First-principles data

As4 Hg2 Si1 Sn1 (I-4) ((001)-plane biaxial strain: -1%) was studied in DFT (r2SCAN), where its E_strained − E_unstrained equals 1.266 meV per atom and its half-trace of the in-plane stress tensor (compression negative) equals -0.781 GPa.
Ti3Cu intermetallic (I4/mmm) was studied in PET-MAD-S 1.6 (machine-learned potential), where its ΔHf equals 0.03 eV/atom.
Na2PdC2 (P-3m1) (-3.6% uniaxial strain along [0001]) was studied in hybrid DFT (HSE06), where its calculated min. direct gap equals 1.483 eV, its E_strained − E_unstrained equals 28.47 meV per atom and its uniaxial stress (tension positive) equals -14.72 GPa. In experiments on unstrained Na2PdC2 (P-3m1), the smallest direct gap is 2.09 eV (powder, diffuse reflectance).
NbPtCu2 intermetallic (P4/mmm) was studied in DFT (PBEsol), where its elastic modulus C13 equals 168.6 GPa, its elastic modulus C33 equals 191.1 GPa, its elastic modulus C44 equals 19.79 GPa, its Poisson's ratio νH in the Hill approximation equals 0.440, its vL (polycrystal) equals 4.303 km s⁻¹ and its isotropic aggregate VS equals 1.406 km s⁻¹.
Cu2 Lu2 S1 Te3 (C2) was studied in DFT (PBEsol), where its lowest zone-centre optic mode frequency (negative when imaginary) equals 58.17 cm-1.
zirconium diselenide (R-3m) (2 GPa) was studied in r²SCAN0, where its calculated band gap Eg equals 1.51 eV. In the lab, ZrSe2 (1T, P-3m1) at ambient pressure shows a band gap of 1.1 eV.
Within PET-OMAD-S (machine-learned potential), C2 Si1 Ti1 (P-4m2) (uniaxial strain ε = +2.4% along [100]) is found to have an average volume per atom of 11.8 Å3/atom.
RbMgAuSe2 (rubidium magnesium gold selenide) (Cmme) was studied in SOGGA, where its total (electronic + ionic) dielectric constant equals 11.8.